DFT results

Ti5NbC3 (space group C2/m) | r2SCAN | shear modulus: 50 GPa | Young's modulus: 136 GPa
matlockite-type BaBrF (space group P4/nmm) | r2SCAN | calculated band gap: 5.4 eV [experiment: band gap 8.3 eV (excitation spectrum threshold)]
InNb3O9 (space group P21/m) | PBE0 | band gap by PBE0: 4.77 eV
MoCoB (space group Pnma) | r2SCAN | density: 9.11 g/cm³ | energy above competing phases: 4 meV/atom | cohesive energy: 5.87 eV/atom | states at Fermi level: 0.26 per eV per atom
DyClF2 (space group Cmcm) | optB86b-vdW | formation energy: -3.7 eV/atom
(11-23)-oriented ilmenite silver antimonate surface (space group R-3) | r2SCAN | surface energy: 0.9 J/m2
(021)-oriented Sc2Ti3Si4 surface (space group Pnma) | r2SCAN | surface energy: 1.9 J/m2
Ca3RhGa3 (space group Cmcm) | r2SCAN | shear modulus: 25 GPa | Young's modulus: 64 GPa
K2Ag4Se3 (space group C2/m) | r2SCAN | magnetic moment: 0.0 μB/atom
PaRu2Al (space group Fm-3m) | r2SCAN | magnetic moment: 0.0 μB/atom
Ni7Cu2 (space group P-31m) | r2SCAN | largest atomic moment: 0.74 μB | magnetisation: 0.55 T | size of the spin polarisation at Fermi level: 72 % | lead of parallel spins over the best other order: 15 meV per magnetic atom
Mn3Si (space group I4mm) | r2SCAN | volume: 13 Å³/atom [experiment: Mn3Si (Fm-3m): volume 11.71 Å³/atom (diffraction)]